Simulation summary

L12 TaIr3 (space group Pm-3m, cubic) / r2SCAN+rVV10 / mean atomic volume: 14.8 Å^3/atom; vs expt.: volume = 14.70 Å³/atom (diffraction)
rock salt tin monoselenide, [110] axis strained by +2.4%, remaining dimensions unchanged / hybrid DFT (HSE06) / ΔE vs. the undeformed cell: 4.290 meV/atom / applied uniaxial stress (σ > 0 for tension): 2.077 GPa
HfPtSe2Te2 (space group Cm, monoclinic) / rVV10 / mean density of states in a window of roughly ±0.4 eV centred on EF: 0.240 states/eV per atom
TiW2MoSi8 (space group Pmmm) / DFT (PBEsol) / electrical resistivity at 300 K: 17.8 uOhm cm
AuAsCO (space group P21/m, monoclinic) / rVV10 / formation energy: -0.11 eV/atom
CuCdZn5Se7 (space group R3m) / PET-OMat-S (machine-learned potential) / bulk modulus K: 54 GPa
TiCo2Al2 (space group I4/mmm, tetragonal), 6 GPa / DFT (PBEsol) / lattice parameter along the a axis: 2.719 Å / length of lattice vector c: 16.94 Å / ρ: 5.824 g cm⁻³ / average nearest-neighbor distance: 2.475 Å / minimum distance from Co to its nearest neighbors: 2.377 Å / longest Co–neighbour distance in the first coordination sphere: 2.917 Å
lanthanum lutetium oxide (LaLuO3) (space group P-6m2, hexagonal) / DFT (LDA) / calculated energy band gap: 1.69 eV; vs expt.: LaLuO3 (perovskite, Pnma): optical gap = 5.6 eV
Mo2IrRh (space group P4/mmm, tetragonal) / hybrid DFT (HSE06) / Debye temperature (elastic): 502.6 K
HfCu4Zn (space group F-43m) / vdW-DF2 / mean density of states in a window of roughly ±0.4 eV centred on EF: 0.344 states/eV per atom
CaPd2As3P (space group Imm2, orthorhombic) / hybrid DFT (HSE06) / calculated energy band gap: 0.00 eV
BaLa3Zn2 (space group P4mm, tetragonal) / HISS / mean atomic volume: 34.5 Å^3/atom
KCoO2 (space group P4/nmm, tetragonal), under biaxial strain of -1% in the (001) plane / DFT (r2SCAN) (remark: not the ground state; without LO-TO splitting) / maximum zone-center phonon frequency (no LO-TO splitting): 779 cm^-1
Sr6Bi3IBr2 (space group C2/m, monoclinic), under biaxial strain of +4.5% in the (001) plane / hybrid DFT (HSE06) / calculated energy band gap: 1.38 eV
CuSnS3 (space group R-3, rhombohedral) / r2SCAN+D3(BJ) (remark: without LO-TO splitting) / maximum zone-center phonon frequency (no LO-TO splitting): 352 cm^-1
TaW (space group Fd-3m, cubic) / optPBE-vdW (remark: without LO-TO splitting) / maximum zone-center phonon frequency (no LO-TO splitting): 190 cm^-1